Task: estimate the SevenNet-0 (machine-learned potential) result for Ti2MgC [R-3m, rhombohedral].
Answer: Hill-averaged shear modulus G_H 36.83 GPa, polycrystalline Young's modulus (Hill) 96.19 GPa, single-crystal elastic constant C11 179.3 GPa, single-crystal elastic constant C12 60.89 GPa, single-crystal elastic constant C13 47.82 GPa and single-crystal elastic constant C33 103.1 GPa

Q: What does M11 give for Al2CuLiSe2S2 [C2, monoclinic]?
A: The calculated minimum direct band gap is 7.987 eV.

Q: What does DFT-LDA give for KCaSbBr2Cl4 [C2] (remark: doubtful)?
A: The m_h* (harmonic average over directions) is 3.561 m_e.

Task: estimate the MACE-MPA-0 (machine-learned potential) result for Na3Ag3Bi2 [R-3m].
Answer: Hill-averaged shear modulus G_H 11.32 GPa, polycrystalline Young's modulus (Hill) 29.57 GPa, single-crystal elastic constant C11 42.30 GPa, single-crystal elastic constant C12 15.72 GPa, single-crystal elastic constant C13 15.82 GPa and single-crystal elastic constant C33 49.71 GPa

Task: estimate the r²SCAN result for Ag2BaGe2 [I4/mmm, tetragonal] (uniaxially strained by +1.6% along [100]).
Answer: c-axis lattice parameter 10.64 angstrom, ρ_calc 7.155 g/cm3, average nearest-neighbor distance 2.789 angstrom, smallest first-neighbour distance of germanium 2.505 angstrom, longest Ge–neighbour distance in the first coordination sphere 2.741 angstrom and mean lateral strain ε_lat -0.404 %
Experimentally, unstrained Ag2BaGe2 (I4/mmm) has a = 4.58, c = 10.69 Å (diffraction).

Q: What does mBJ give for CaSnO3 [P4/mbm]?
A: The median optical transition energy is 10.59 eV.

Task: estimate the PET-OMAD-S (machine-learned potential) result for Al2GaInBAs5 [Cm, monoclinic].
Answer: lowest optical phonon frequency at Γ (imaginary shown as negative) 47.34 cm-1

Task: estimate the HSE result for chalcopyrite copper aluminum telluride (uniaxially strained by -1.5% along [001]).
Answer: m_e* 0.14 m_e

Task: estimate the HSE result for La2TaNbO8 [C2] (remark: doubtful).
Answer: m_h* (harmonic average over directions) 1.795 m_e

Q: What does DFT-LDA give for Sc4Ir3 [R-3m]?
A: The density of states N(E) averaged over approximately E_F ± 0.2 eV is 0.575 states/eV per atom.

Q: What does r2SCAN+rVV10 give for Ti2SnS3Se3 [P3m1] (-1.5% uniaxial strain along [1-100])?
A: The lattice parameter a is 3.533 angstrom, the c-axis lattice parameter is 18.03 angstrom, the ρ_calc is 4.622 g/cm3, the average nearest-neighbor distance is 2.515 angstrom, the smallest first-neighbour distance of selenium is 2.542 angstrom and the longest Se–neighbour distance in the first coordination sphere is 2.585 angstrom.

Task: estimate the r²SCAN result for TaNb2Cr2N5 [Imm2] (at 15 GPa).
Answer: magnetic moment per atom 0.5 μB per atom

Task: estimate the HSE result for AgCaSb [Pnma, orthorhombic] ((001) biaxial strain, ε = +0.5%).
Answer: atomic volume 25 Å³ per atom
Measurements on unstrained AgCaSb (Pnma) find a volume of 24.75 Å³/atom (diffraction).

Task: estimate the HSE06+D3 result for C18H8N4O2 [C2/m, monoclinic].
Answer: smallest first-neighbour distance of oxygen 1.226 angstrom and longest O–neighbour distance in the first coordination sphere 1.226 angstrom

Task: estimate the EAM (force field) result for Ag2Co [I4/mmm, tetragonal].
Answer: lowest optical phonon frequency at Γ (imaginary shown as negative) 104.3 cm-1

Q: What does PET-OMat-S (machine-learned potential) give for Ni8IrCoNb2 [P-4m2, tetragonal] (uniaxially strained by +0.8% along [100])?
A: The atomic volume is 12 Å³ per atom.

Task: estimate the GGA-PBEsol result for VMnSrBaO6 [F-43m, cubic].
Answer: ΔH_f -2.6 eV atom⁻¹

Q: What does GGA-PBEsol give for CuMg2Sr [Cmcm, orthorhombic]?
A: The ΔH_f is -0.1 eV atom⁻¹.

Q: What does GW (G0W0 from HSE06) give for Pb2CdSn2S5 [R3m]?
A: The calculated minimum direct band gap is 0.610 eV.

Task: estimate the OFR2 result for CoMoIrRh [Pmmm].
Answer: ΔH_f -0.1 eV atom⁻¹

Q: What does GGA-PBEsol give for FePtGa2 [P4/mmm]?
A: The ΔH_f is -0.3 eV atom⁻¹.

Q: What does rSCAN give for In2K3Br5 [I4/mmm, tetragonal] (remark: doubtful: it includes the strain energy of another functional's geometry)?
A: The ΔH_f is -1.5 eV atom⁻¹.

Q: What does HSE give for YbTlF3 [Pm-3m, cubic] (remark: doubtful)?
A: The m_h* (harmonic average over directions) is 1.179 m_e.

Task: estimate the PET-MAD-S 1.6 (machine-learned potential) result for Cu3Au4 [I4/mmm, tetragonal] (remark: doubtful: it relaxed to a cell whose proportions differ from the given one's by over 8%; without LO-TO splitting).
Answer: highest optical phonon frequency at Γ 211 cm-1

Task: estimate the WC result for Pt2FeTa [I4/mmm, tetragonal] (120° spin spiral).
Answer: magnetic moment per atom 0.0 μB per atom

Task: estimate the SevenNet-l3i5 (machine-learned potential) result for NiPtSi2 [Pmc21].
Answer: ΔH_f -0.6 eV atom⁻¹

Q: What does r²SCAN give for Rh3Zr2Y2 [R-3m, rhombohedral] (ε_biax = +1% in the (0001) plane, all other strains zero)?
A: The density of states N(E) averaged over approximately E_F ± 0.2 eV is 0.530 states/eV per atom, the strain energy is 2.760 meV per atom and the average in-plane normal stress (+ tensile, − compressive) is 2.294 GPa.

Task: estimate the B1WC result for Ba2ZnAsBi [P21/m, monoclinic].
Answer: calculated bandgap energy 0.9 eV

Q: What does GGA-PBEsol give for Co3Ni5 [P4/mmm] (on the lattice of Co3Cu5) (remark: doubtful)?
A: The magnetocrystalline anisotropy energy (positive for an easy axis) is 0.063 meV per atom and the MAE density (easy axis if positive) is 0.913 MJ/m³.

Task: estimate the BEEF-vdW result for Ge6Se5Te [C2/m, monoclinic].
Answer: atomic volume 25 Å³ per atom

Q: What does GGA-PBEsol give for FePd2PtNi4 [P2/m] (remark: doubtful: it relaxed to a cell whose proportions differ from the given one's by over 8%)?
A: The ΔH_f is 0.0 eV atom⁻¹.

Q: What does rMS-RPBEl give for In2CdSiO6 [R3, rhombohedral] (uniaxially strained by +1.5% along [0001])?
A: The calculated minimum direct band gap is 1.573 eV.